According to PBEsol, an In₅As₂Sb₃(1 0 0) slab (Imm2, #44) (film 9.0 angstroms in thickness) has an E_vac − E_CBM of 3.90 eV.
At the r2SCAN level, a MgHgSe₂(1 0 0) slab (Pna2₁, #33) (film 7.4 angstroms in thickness) shows an E_vac − E_CBM of 4.20 eV.
At the r2SCAN level, a BeZnS₂(0 1 0) slab (Pmn2₁, #31) (film 21.7 angstroms in thickness) shows an E_vac − E_CBM of 2.94 eV.
According to r2SCAN, Se_S⁰ (site 2 of 2) in a sheet of In₈TeS₂Se₅ (supercell size: 32 atoms) (remark: doubtful) has an E_vac − E_CBM of 4.15 eV.
According to HSEsol, a K₃Na₃Bi₂(112̄0) slab (P3m1, #156) (film 11.3 angstroms in thickness) has an E_vac − E_CBM of 2.66 eV.
According to r2SCAN, an In₅N₂As₂Sb(0 1 0) slab (Cm, #8) (film 6.0 angstroms in thickness) has an E_vac − E_CBM of 4.22 eV.
According to HSE03, a SnZnO₂(0 1 0) slab (Pm, #6) (film 5.1 angstroms in thickness) has an E_vac − E_CBM of 3.30 eV.
According to HSE06+D3, an atomically thin sheet of indium(III) sulfide (Cmc2₁, #36) (2 layers thick) has an E_vac − E_CBM of 4.65 eV.
At the PBEsol level, a Ga₄BNP₄(0 1 0) slab (Cm, #8) (film 3.6 angstroms in thickness) shows an E_vac − E_CBM of 3.77 eV.
At the r²SCAN+rVV10 level, the (10-11) surface of MgCoO3 (R-3) (8.1 Å film) shows an E_vac − E_CBM of 4.53 eV.
According to HSE06, a Ti₃AsSe₃(0001) slab (P6₃/m, #176) (film 3.5 angstroms in thickness) (remark: doubtful: this k-mesh is coarse for a metal) has an E_vac − E_CBM of 4.53 eV.
At the r2SCAN level, a RbLiRuF₆(112̄0) slab (P312, #149) (film 7.9 angstroms in thickness) shows an E_vac − E_CBM of 6.05 eV.
At the LDA level, a NaMoO₃F(0 1 0) slab (P2₁/m, #11) (film 7.4 angstroms in thickness) shows an E_vac − E_CBM of 5.22 eV.
According to HSEsol, a Ra₂TeH₂(1 0 1) slab (I4/mmm, #139) (film 8.5 angstroms in thickness) has an E_vac − E_CBM of 0.69 eV.
At the r2SCAN level, a GaAl₄P₂As₃(1 0 0) slab (Imm2, #44) (film 5.9 angstroms in thickness) shows an E_vac − E_CBM of 4.99 eV.
At the r2SCAN level, a sheet of GaCl3 (remark: doubtful: two programs disagree under PBEsol) shows an E_vac − E_CBM of 3.76 eV.
According to HISS, V_Pd⁰ in a sheet of palladium chloride (supercell size: 36 atoms) (remark: doubtful) has an E_vac − E_CBM of 5.93 eV.
According to PBEsol, a Sn₂BiSbTe₅(0 1 0) slab (Cm, #8) (film 9.3 angstroms in thickness) has an E_vac − E_CBM of 4.25 eV.
According to vdW-DF2, the (010) surface of Hg3S2Se (Cc) (19.0 Å film) has an E_vac − E_CBM of 5.18 eV.
At the LDA level, a SrTe₃(1 0 0) slab (P4̄2₁m, #113) (film 3.9 angstroms in thickness) shows an E_vac − E_CBM of 4.07 eV.
At the HISS level, a BaIrSbO₆(112̄0) slab (P312, #149) (film 10.6 angstroms in thickness) shows an E_vac − E_CBM of 4.56 eV.
According to r2SCAN, a Ca₄BiTe₂Br(1 0 0) slab (I4/mmm, #139) (film 15.7 angstroms in thickness) has an E_vac − E_CBM of 2.61 eV.
According to r2SCAN, a Ba₂CaAg₂S₄(0 1 0) slab (C2/m, #12) (film 6.1 angstroms in thickness) has an E_vac − E_CBM of 3.07 eV.
At the HSE06+D3 level, a sheet of CaZnAsCl (R-3m) (1 layer) shows an E_vac − E_CBM of 3.43 eV.
At the HSE06 level, a sheet of GeS (P63mc) (2 layers) (remark: doubtful) shows an E_vac − E_CBM of 4.99 eV. As measured, GeS (Pnma) has an electron affinity of 4.11 eV (photoemission ionisation energy minus band gap).
According to r2SCAN, an eta-uranium(VI) oxide(1 0 0) slab (film 5.2 angstroms in thickness) has an E_vac − E_CBM of 5.70 eV.
At the vdW-DF-cx level, a Sr₂ZnNBi(0 1 0) slab (P2₁/m, #11) (film 6.3 angstroms in thickness) (remark: doubtful) shows an E_vac − E_CBM of 2.40 eV.
According to r2SCAN, a CuGePS(112̄0) slab (R3m, #160) (film 3.7 angstroms in thickness) has an E_vac − E_CBM of 4.15 eV.
According to HSEsol, a cesium bromodiiodide(0 0 1) slab (Pnma, #62) (film 14.5 angstroms in thickness) has an E_vac − E_CBM of 3.85 eV.
At the vdW-DF level, the (010) surface of Mg5SSe4 (Immm) (8.1 Å film) shows an E_vac − E_CBM of 3.18 eV.
At the r2SCAN level, a KCO₂H(1 0 0) slab (Cmcm, #63) (film 11.7 angstroms in thickness) shows an E_vac − E_CBM of 2.35 eV.
According to PBEsol+U, the (001) surface of ErAgTe2 (P-421m) (9.4 Å film) has an E_vac − E_CBM of 4.98 eV.